The (010) surface of ZrHfO₄ (zirconium hafnium oxide) (space group Pmmn) (5.3 Å slab) was studied in DFT (PBE) (remark: doubtful: it includes the strain energy of another functional's geometry), where its surface energy per unit area equals 1.76 J/m2.

Within WC, hexagonal YSi₂(112̄0) surface (4.1 Å slab) is found to have an electronic DOS in a window of about ±0.2 eV centered on the Fermi energy of 0.838 states/eV per atom.

beta-RuP₄(010) surface (space group P1̄) (13.2 Å slab) was studied in DFT (PBEsol), where its ionization energy equals 5.21 eV.

Within DFT (PBEsol), the (112̄0) surface of MnCoGe (manganese cobalt germanide) (space group P6₃/mmc) (4.0 Å slab) is found to have a computed energy band gap of 0.00 eV.

The (100) surface of GaPO4 (space group I-4) (7.4 Å film) was studied in SCAN, where its ionization energy equals 8.96 eV.

Within DFT (PBEsol), CdMg₄ZnO₆ (cadmium magnesium zinc oxide) (space group P1) is found to have a hole effective mass mh* harmonically averaged over directions of 1.127 m_0 and an energy of mixing ΔE_mix (reference states: CdZn₅O₆ and CdMg₅O₆, both in space group R3) of -2.786 meV/atom.

C1 N1 Nb1 Ta1 (space group R3m) was studied in DFT (PBEsol), where its a-axis length equals 3.123 Å, its c equals 15.36 Å, its theoretical density equals 11.51 g/cm³, its average distance from each atom to its closest neighbor equals 2.178 Å and its shortest interatomic distance equals 2.153 Å.

B substituting for C (4-fold site) in SnSi2C3 (space group Imm2) (1 in 15) was studied in HSEsol, where its computed ε(lowest unoccupied) − ε(highest occupied) equals 0.494 eV, its M_tot per cell equals 0.998 μB and its largest single-site spin moment (m_max) equals 0.190 μB.

The neutral magnesium vacancy in alpha-MgCl₂ (36-atom simulation cell, +2% equibiaxial strain parallel to (0001)) was studied in DFT-LDA, where its M_tot per cell equals 2 μB and its largest single-site spin moment (m_max) equals 0.281 μB.

Within SCAN, a 2D sheet of Ge2 Se1 Te1 (remark: doubtful: it includes the strain energy of another functional's geometry) is found to have a mixing enthalpy ΔH_mix with respect to GeSe and GeTe in the same 2D structure of 6.644 meV/atom.

Al substituting for Cd in Ti2CdPb (space group Pmmm) (1 in 8) was studied in r2SCAN meta-GGA, where its electronic DOS in a window of about ±0.4 eV centered on the Fermi energy equals 0.774 states/eV per atom.

Within DFT (PBEsol), intermetallic MoFeAl(100) surface (space group I4mm) (4.2 Å slab) (remark: doubtful) is found to have an average distance from each atom to its closest neighbor of 2.363 Å, a slab thickness between the outermost nuclei of 3.395 Å and a shortest interatomic distance of 2.174 Å.

Within vdW-DF, a neutral Te-on-Se antisite in Ga4Te3Se (space group P3m1) (32-atom cell) is found to have a computed ε(lowest unoccupied) − ε(highest occupied) of 0.485 eV.

Within DFT (PBEsol), a neutral Al vacancy (site 1 of 3) in TiAl2 (space group Cmmm) (36-atom cell, Ti-rich) is found to have a ΔEf of 1.40 eV.

InGaS₃ (indium gallium sulfide) (space group R32) was studied in DFT-LDA, where its compression modulus equals 93 GPa.

quartz (SiO₂) (space group P3₁21) was studied in Vashishta (force field), where its V/N equals 12.6 Å³ per atom. When it is measured, the volume is 12.58 Å³/atom (diffraction).